First-principles data

YbBO3 (R-3c) was studied in DFT-r2SCAN, where its volume per atom equals 11.4 Å^3/atom. In experiments on YbBO3 (P63/mcm), the volume is 10.53 Å³/atom (diffraction).

Within DFT-r2SCAN, Ga2Ge7 (P-43m) is found to have a volume per atom of 22.9 Å^3/atom.

NiN2O2F4 (C2/m) was studied in r2SCAN+rVV10, where its volume per atom equals 11.4 Å^3/atom.

Sn2FeGe (Cmcm) was studied in DFT-r2SCAN, where its volume per atom equals 21.4 Å^3/atom.

ZnInTe (Amm2) was studied in r2SCAN+rVV10, where its volume per atom equals 27.6 Å^3/atom.

Within DFT-r2SCAN, ZrNbSi2 (P-1) is found to have a volume per atom of 16.6 Å^3/atom.

Within r2SCAN+rVV10, Ni3Cu2S4 (C2) is found to have a volume per atom of 15.0 Å^3/atom.

Within DFT-r2SCAN, VO (P63/mmc) is found to have a volume per atom of 9.8 Å^3/atom. Experiment gives VO (Fm-3m) a volume of 8.57 Å³/atom (diffraction).

Within DFT-r2SCAN, RbN (P4/nmm) is found to have a volume per atom of 37.2 Å^3/atom.

Within BEEF-vdW, Ga2CoCr3 (P4/mmm) is found to have a volume per atom of 12.8 Å^3/atom.

Within DFT-r2SCAN, Mo3VMgN6 (P-6c2) is found to have a volume per atom of 10.1 Å^3/atom.

Within DFT-PBEsol, Co3CrZr4As4 (Pm) is found to have a volume per atom of 15.0 Å^3/atom.

Co3ZrGe3 (P21/m) was studied in DFT-r2SCAN, where its volume per atom equals 14.9 Å^3/atom.

Within r2SCAN+rVV10, MoS3 (P-1) is found to have a volume per atom of 20.7 Å^3/atom.

Within DFT-r2SCAN, ordered Sc0.25Ga0.75N (Pmn21) is found to have a volume per atom of 12.1 Å^3/atom.

Within r2SCAN+U, Mo2FeRbO8 (P-3) is found to have a volume per atom of 17.2 Å^3/atom.